Formula & Space group & Case & Theory & Result & experiment \\
\hline
half-Heusler TaFeSb & - & - & PET-OMat-S+D3(BJ) (machine-learned potential) & bulk modulus 177 GPa & - \\
cubic diamond (C) & - & under biaxial strain of +1% in the (001) plane & LDA & effective mass of electrons 0.40 m_0 & unstrained C (diamond, Fd-3m): electron mass = 0.386 m_e (single crystal, conductivity, time-resolved cyclotron resonance) \\
antifluorite Na2Se & Fm-3m & - & PBEsol on HSE06 bands + spin-orbit coupling & direction-averaged μ_e at 300 K 103.6 cm2/V·s; mean electron mobility in the plane of strain at 300 K 103.6 cm2/V·s; out-of-plane electron mobility at 300 K under in-plane strain 103.6 cm2/V·s & - \\
zinc-blende BeTe & - & - & GW (G0W0 from LDA) & theoretical direct gap E_g,dir 4.653 eV & smallest direct gap = 4.2 eV \\
platinum telluride (PtTe) & P63/mmc & - & PBEsol & V/N 21 Å³ per atom & volume = 19.93 Å³/atom (diffraction) \\
calcium chloride (CaCl2) & Fm-3m & - & PBEsol & effective mass of electrons 0.77 m_0 & - \\
delta-TiN & - & -3.6% strain along [110], no Poisson relaxation & PBEsol & density of states within about 0.2 eV of the Fermi energy 0.384 states/eV per atom; Fermi velocity averaged over the Fermi surface 7.500 10⁵ m/s; orientationally averaged unscreened plasma frequency 8.144 eV; ⟨ρλ⟩ (orientational average) 5.835 10⁻¹⁶ Ω m²; total energy per atom referenced to zero strain 22.33 meV atom⁻¹; stress along the uniaxial loading direction (positive for tension) -22.51 GPa & unstrained TiN (Fm-3m): plasma energy = 7 eV \\
Li & Fm-3m & - & PBE & bulk modulus 14 GPa & Li (Im-3m): bulk modulus = 11.1 GPa (polycrystal, 295 K, ultrasonic pulse-echo) \\
ScB3N4 & P-43m & - & r2SCAN & hole effective mass m_h* harmonically averaged over directions 1.612 m_0 & - \\
TiWTaAl & F-43m & - & AM05 & min. optical phonon freq. at Γ (imag. as negative) 138.9 cm^-1 & - \\
hafnium tungsten aluminum carbide (Hf3WAl2C2) & P3m1 & - & PBEsol & min. optical phonon freq. at Γ (imag. as negative) 57.31 cm^-1 & - \\
Hf2CSn MAX phase & - & - & PBEsol & calculated density 11.94 g/cc; ⟨d_NN⟩ 2.459 Å; a-axis length 3.303 Å; lattice parameter c 14.35 Å; mean Hf-site bond distance (CN = 3) 2.265 Å & density = 11.8 g/cm³ (theoretical density from lattice parameters), a = 3.32, c = 14.388 Å \\